First-principles data

Within PET-OMat-S+D3(BJ) (machine-learned potential), In3GaSe4 (Cm) is found to have a Voigt–Reuss–Hill shear modulus of 15.04 GPa, an E_Hill of 38.28 GPa and an isotropic Poisson ratio (VRH) of 0.273. Within r2SCAN+D3(BJ), zinc-blende GaSb (F-43m) is found to have a Voigt–Reuss–Hill shear modulus of 32.33 GPa, an E_Hill of 80.96 GPa, a C11 of 85.62 GPa, a C12 of 38.92 GPa and a C44 of 40.19 GPa. In experiments on it, the shear modulus is 34 GPa (polycrystal, 298 K), the Young's modulus is 85 GPa (polycrystal, 298 K), the C11 is 88.4 GPa (cubic, single crystal), the C12 is 40 GPa and the C44 is 43.24 GPa (single crystal, 293 K, ultrasonic). PbTiN2 (No. 166) was studied in PET-OMat-S (machine-learned potential), where its Voigt–Reuss–Hill shear modulus equals 80.62 GPa, its E_Hill equals 204.7 GPa, its C11 equals 286.4 GPa, its C12 equals 89.00 GPa, its C13 equals 74.76 GPa and its C33 equals 281.7 GPa. WMoCSi (No. 156) was studied in MACE-MPA-0 (machine-learned potential), where its Voigt–Reuss–Hill shear modulus equals 85.94 GPa, its E_Hill equals 229.5 GPa, its C11 equals 344.3 GPa, its C12 equals 159.0 GPa, its C13 equals 187.1 GPa and its C33 equals 334.5 GPa. Within MACE-MPA-0 (machine-learned potential), ordered Na0.5Li0.5TaO3 (No. 155) is found to have a Voigt–Reuss–Hill shear modulus of 85.79 GPa, an E_Hill of 213.8 GPa, a C11 of 264.4 GPa, a C12 of 55.99 GPa, a C13 of 92.31 GPa and a C33 of 256.1 GPa. HfSnGe2O8 (No. 35) was studied in MACE-MPA-0+D3(BJ) (machine-learned potential), where its Voigt–Reuss–Hill shear modulus equals 102.7 GPa, its E_Hill equals 262.1 GPa, its isotropic Poisson ratio (VRH) equals 0.276, its polycrystalline P-wave velocity equals 6.780 km s⁻¹, its isotropic aggregate V_S equals 3.773 km s⁻¹ and its Debye temperature from elastic constants equals 563.5 K. Within DFT-PBE, Mg7Ta (No. 225) is found to have a Voigt–Reuss–Hill shear modulus of 29.66 GPa, an E_Hill of 74.90 GPa, a C11 of 71.61 GPa, a C12 of 43.04 GPa and a C44 of 48.16 GPa. Within PET-OMAD-S (machine-learned potential), ordered Hf0.8Zr0.2N (No. 87) is found to have a Voigt–Reuss–Hill shear modulus of 153.5 GPa, an E_Hill of 385.4 GPa, a C11 of 532.0 GPa, a C12 of 149.7 GPa, a C13 of 105.7 GPa and a C33 of 579.1 GPa. FeCo6Pt7 (No. 123) was studied in EAM (force field), where its Voigt–Reuss–Hill shear modulus equals 65.14 GPa, its E_Hill equals 178.7 GPa, its C11 equals 342.5 GPa, its C12 equals 162.9 GPa, its C13 equals 209.0 GPa and its C33 equals 253.8 GPa. rock-salt barium sulfide (No. 225) was studied in MACE-MPA-0+D3(BJ) (machine-learned potential), where its Voigt–Reuss–Hill shear modulus equals 26.63 GPa, its E_Hill equals 66.89 GPa, its C11 equals 99.50 GPa, its C12 equals 18.72 GPa, its C44 equals 20.03 GPa and its isotropic Poisson ratio (VRH) equals 0.256. BC8 silicon was studied in vdW-DF2 (remark: doubtful), where its Voigt–Reuss–Hill shear modulus equals 66.30 GPa, its E_Hill equals 149.8 GPa, its isotropic Poisson ratio (VRH) equals 0.130, its empirically predicted hardness H_V equals 10.01 GPa, its polycrystalline P-wave velocity equals 8.215 km s⁻¹ and its isotropic aggregate V_S equals 5.359 km s⁻¹. In the lab, Si (Fd-3m) shows a shear modulus of 66.2 GPa, a Young's modulus of 170 GPa (single crystal, LSI chip), a longitudinal speed of sound of 9 km/s (anisotropic) and a transverse speed of sound of 5.84 km/s (approximate, anisotropic). In the lab, Si (cubic, Fd-3m) shows a Poisson's ratio of 0.28 and a Knoop hardness of 1150 kgf/mm² (298 K). Within PET-OMat-S (machine-learned potential), ordered Hf0.5Zr0.5Si2 (No. 22) is found to have a Voigt–Reuss–Hill shear modulus of 83.93 GPa and an E_Hill of 205.3 GPa. Within PBE+D3(BJ), ordered InTe0.5Se0.5 (No. 160) is found to have a Voigt–Reuss–Hill shear modulus of 13.51 GPa, an E_Hill of 34.42 GPa, a C11 of 56.29 GPa, a C12 of 17.85 GPa, a C13 of 13.98 GPa and a C33 of 33.13 GPa. cinnabar HgTe (P3121) was studied in optB88-vdW, where its Voigt–Reuss–Hill shear modulus equals 11.57 GPa, its E_Hill equals 29.70 GPa, its C11 equals 36.05 GPa, its C12 equals 10.31 GPa, its C13 equals 18.28 GPa and its C33 equals 44.15 GPa. Experiment gives HgTe (F-43m) a shear modulus of 14.7 GPa and a Young's modulus of 39.4 GPa (290 K, Hill average from single-crystal stiffnesses). A-type gadolinium oxide was studied in DFT-PBE, where its Voigt–Reuss–Hill shear modulus equals 40.06 GPa, its E_Hill equals 109.3 GPa, its C11 equals 227.1 GPa, its C12 equals 133.9 GPa, its C13 equals 90.44 GPa and its C33 equals 160.1 GPa. In experiments on Gd2O3 (C2/m), the Young's modulus is 157 GPa (powder, sonic resonance). In experiments on Gd2O3 (monoclinic, C2/m), the shear modulus is 58 GPa (polycrystal, 293 K, zero porosity, read from graph). ordered Sn0.5Ge0.25Si0.25O2 (No. 10) was studied in MACE-MPA-0 (machine-learned potential), where its Voigt–Reuss–Hill shear modulus equals 113.2 GPa and its E_Hill equals 286.5 GPa.